First-principles data

formula, symmetry, system, method, remark, result, observed
orthorhombic Li5PS4Cl2, #38, (001)-plane biaxial strain: +1%, HSE06@PBE, -, theoretical smallest direct gap 4.033 eV, -
monoclinic Ir2Fe2Li5O10, #5, -, PBE+U, -, mean atomic volume 10.0 Å^3/atom, -
tetragonal Sn2CGe, #115, -, MACE-MPA-0 (machine-learned potential), -, bulk modulus B0 78 GPa, -
AlBSb2, R3m, +0.75% biaxial strain in the (0001) plane, PET-MAD-S 1.6 (machine-learned potential), -, mean atomic volume 23.9 Å^3/atom, -
tetragonal TaTiC2, #123, under uniaxial strain of -1% in the [100] direction, GGA-PBEsol, -, electronic DOS in a window of about ±0.2 eV centered on the Fermi energy 0.293 states/eV per atom; ⟨vF⟩ 6.881 10⁵ m/s; strain energy 1.752 meV per atom; stress along the uniaxial loading direction (positive for tension) -5.358 GPa, -
face-centered cubic Hg, #225, -, r²SCAN, doubtful: it includes the strain energy of another functional's geometry, energy relative to the P6/mmm phase 22.35 meV per atom, -
monoclinic Ti2ZrPb3O9, #6, (010)-plane biaxial strain: +0.8%, GGA-PBE, doubtful, hole effective mass (harmonic mean over directions) 0.624 m_0, -
HfZr4O10, R-3m, -, GGA-PBEsol, -, mean atomic volume 10.9 Å^3/atom, -
monoclinic GaCuAsCl, #9, under uniaxial strain of -1.5% in the [010] direction, MACE-MPA-0 (machine-learned potential), -, strain energy 0.434 meV per atom; stress along the uniaxial loading direction (positive for tension) -0.396 GPa, -
GaSe, -, "sheet, +1.6% uniaxial strain along a shortest lattice vector", PET-MAD-S 1.6+D3(BJ) (machine-learned potential), without LO-TO splitting, highest optical phonon frequency at Γ 300 cm^-1, -
orthorhombic ordered Ta0.5Nb0.5WS4, #25, "+4.5% biaxial strain parallel to (010), zero out-of-plane strain", LDA, -, theoretical VBM–CBM gap 0.00 eV, -
rhombohedral Al7As4Sb3, #160, (0001)-plane biaxial strain: -4.5%, GGA-PBE, doubtful: the gap is so narrow that the bands may be crossed or inverted, theoretical smallest direct gap 0.426 eV, -
CdI2-type MgI2, P-3m1, "+2.4% biaxial strain in the (0001) plane, other dimensions held", HSE06@PBE, -, theoretical smallest direct gap 4.438 eV, -
beta-Ge3N4, P63/m, -, GGA-PBE, -, bulk modulus B0 174 GPa, bulk modulus = 218 GPa (β)
In3GaP4, P-43m, -, LDA, -, E_form -0.25 eV/atom, -
orthorhombic FeTe, #63, -, rSCAN, doubtful: it includes the strain energy of another functional's geometry, E_form 0.26 eV/atom, -
orthorhombic TiNBr, #65, under 6 GPa, GGA-PBEsol, -, electronic DOS in a window of about ±0.2 eV centered on the Fermi energy 0.264 states/eV per atom, -
monoclinic Sn2Cu5Ag, #6, -, SevenNet-0 (machine-learned potential), without LO-TO splitting, highest optical phonon frequency at Γ 196 cm^-1, -
Cr3Se4, -, "2D slab, uniaxial Δa/a0 = +2% at fixed transverse dimensions, with a the shortest lattice vector", LDA, -, work function 5.19 eV, -
cubic AuRb, #221, -, PBE+SOC, -, theoretical smallest direct gap 1.384 eV, -
hexagonal KI, #194, -, MACE-MPA-0 (machine-learned potential), without LO-TO splitting, highest optical phonon frequency at Γ 129 cm^-1, "KI (Fm-3m): highest zone-centre phonon = 101 cm⁻¹ (film, far-infrared transmission)"
tetragonal NbLiO3, #99, under +1.12% shear between [001] and [110], GGA-PBEsol, -, strain energy 0.177 meV per atom; shear stress 0.423 GPa, -
orthorhombic ordered In0.6Al0.4As0.4Sb0.6, #44, -, PET-OMAD-S (machine-learned potential), -, mean atomic volume 29.6 Å^3/atom, -
tetragonal ordered InP0.5As0.5, #115, under uniaxial strain of +4.5% in the [001] direction, LDA, -, mean atomic volume 26.6 Å^3/atom, -